Simulation summary

tetragonal YPd2P2 (I4/mmm) | DFT-r2SCAN | bulk modulus 143 GPa
SrLaHfTaO7 (Imma) | DFT-r2SCAN | bulk modulus 167 GPa
orthorhombic SrCeO3 | DFT-PBEsol | bulk modulus 122 GPa [experiment: bulk modulus = 110.1 GPa (orthorhombic perovskite (Pbnm), powder, equation of state)]
LiV3Cu3 (Cmmm) | DFT-r2SCAN | bulk modulus 117 GPa
tetragonal ordered Ga0.8Al0.2N (P-4m2) | r2SCAN+rVV10 | bulk modulus 203 GPa
rhombohedral Mn2ScTaO6 (R3) | r2SCAN+U | bulk modulus 161 GPa
triclinic Cs8TaMo3O16 (P-1) | r2SCAN+U | bulk modulus 21 GPa
hexagonal Y7Pt3 (P63mc) | DFT-r2SCAN | bulk modulus 63 GPa